Computed values

Formula	Space group	System	Method	Remark	Result	expt.
α-PbO2-type SnO2	-	(001) face, 10.5 Å film	DFT (PBEsol)	-	calculated energy gap 0.64 eV	SnO2 (Pbcn): band gap = 3.74 eV (film, optical transmission)
SrSi2	No. 164	-	DFT (PBE)	-	average DOS within approximately ±0.2 eV of the Fermi level 0.223 states/eV per atom; mean Fermi velocity ⟨vF⟩ 6.237 10⁵ m/s	-
Tl3NbS2Se2	No. 42	neutral sulfur-on-thallium antisite defect (S_Tl) (6-fold site), 32-atom cell	DFT (PBE)	-	mean outward relaxation of the nearest neighbours around the defect 0.240 Å; maximum atomic displacement in the host lattice 1.114 Å	-
Pb12S10TeSe	No. 12	-	DFT (PBE)	-	effective mass of electrons 0.16 m_e	-
Pd4S	P-421c	(100) surface, 7.7 Å film	PET-MAD-S 1.6 (machine-learned potential)	-	surface energy γ 1.42 J/m²	-
ZrSSe	-	sheet	PW91	doubtful	EA 5.23 eV	-
TiNbRu2	No. 123	-	DFT (PBE)	-	ΔHf -0.48 eV per atom	-
TaAl	R-3m	(10-10) surface, 4.2 Å film	DFT (PBE)	-	surface energy γ 1.84 J/m²	-
PtNi3Si4	No. 99	-	SCAN	-	average DOS within approximately ±0.4 eV of the Fermi level 0.269 states/eV per atom	-
Mn3Ir	-	thin film exposing the (0001) face, about 8 Å thick	r2SCAN meta-GGA	-	WF 4.99 eV	-
InSb3Se3Te3	No. 8	freestanding sheet, 2 layers	DFT-LDA	doubtful	EA 5.29 eV	-
ordered Mg0.5Zn0.5O	No. 156	neutral missing magnesium atom (v_Mg) (site 1 of 3), 48-atom cell	r2SCAN meta-GGA	-	mean outward relaxation of the nearest neighbours around the defect 0.135 Å; maximum atomic displacement in the host lattice 0.165 Å	-
CuO	No. 131	-	DFT (PBEsol)	-	volume per atom 10.7 Å^3/atom	CuO (C2/c): volume = 10.13 Å³/atom (diffraction)
2H-SnS2	-	freestanding sheet, 3 layers	DFT-LDA	-	mh* (harmonic average over directions) 1.951 m_e	-
In2GaP2As	Imm2	(010) surface, 18.4 Å film	vdW-DF-C09	-	EA 3.99 eV	-
SnGe3Si2N8	No. 6	neutral tin-on-silicon antisite defect (Sn_Si) (site 1 of 2), 28-atom cell	DFT (PBE)	-	mean outward relaxation of the nearest neighbours around the defect 0.223 Å; maximum atomic displacement in the host lattice 0.322 Å	-
ordered In0.75Al0.25As	No. 8	(010) face, 10.5 Å film	revTPSS	doubtful: it includes the strain energy of another functional's geometry	surface energy γ 0.51 J/m²	-
CdZn2Te3	I-4m2	(100) surface, 8.8 Å film	r2SCAN meta-GGA	-	surface energy γ 0.28 J/m²	-
CaCdNi5Zn5	No. 156	-	DFT (PBEsol)	doubtful: the cell and its end members may not have kept one structure	Ca2Ni5Zn5–Cd2Ni5Zn5 mixing energy (P-3m1 endmembers as reference) 2.280 meV atom⁻¹	-
ordered WSe0.5Te1.5	No. 156	antimony replacing tellurium (Sb_Te) (site 2 of 3), 1 in 12	r2SCAN+rVV10	doubtful: it includes the strain energy of another functional's geometry	substitution energy 1.18 eV	-
NbW	No. 67	(110) face, 9.2 Å film	MACE-MPA-0 (machine-learned potential)	-	surface energy γ 2.92 J/m²	-
Pt3TeSSe4	No. 8	neutral tellurium-on-selenium antisite defect (Te_Se) (site 4 of 4), 27-atom cell	r2SCAN+D3(BJ)	-	average DOS within approximately ±0.4 eV of the Fermi level 0.211 states/eV per atom	-
ordered WS1.25Se0.75	No. 156	neutral selenium-on-tungsten antisite defect (Se_W) (site 3 of 4), 36-atom cell	PBE+D3(BJ)	-	calculated E_gap (HOMO-LUMO) 0.000 eV	-
SnPtSe4	No. 13	freestanding sheet, 2 layers	HSE06 hybrid DFT	-	calculated minimum vertical band gap 1.721 eV	-
TiN	-	-	DFT (PBE)	-	volume per atom 9.6 Å^3/atom	volume = 9.49 Å³/atom (diffraction)
InBr	No. 63	(010) face, 12.1 Å film	DFT (PBE)	-	surface energy γ 0.05 J/m²	-
CdAsSe3	R-3	-	PET-OMAD-S+D3(BJ) (machine-learned potential)	-	K0 8 GPa	-
CoAg	No. 187	(11-20) face, 6.7 Å film	r2SCAN meta-GGA	-	net magnetization 0.92 μ_B/atom	-
CoVP2	No. 194	(11-20) face, 4.9 Å film	DFT (PBE)	-	surface energy γ 1.81 J/m²	-
SnBiSbTe4	No. 160	neutral native tellurium interstitial (Te_i), 28-atom cell, from the pure elements	DFT-LDA	doubtful: it includes the strain energy of another functional's geometry	formation enthalpy 1.69 eV	-
Au	-	(111) film, about 13 Å thick	r2SCAN meta-GGA	-	average DOS within approximately ±0.2 eV of the Fermi level 0.246 states/eV per atom	-
Sc6InN7	No. 12	neutral missing nitrogen atom (v_N) (site 4 of 4), 42-atom cell, from the pure elements	r2SCAN meta-GGA	-	formation enthalpy 4.15 eV	-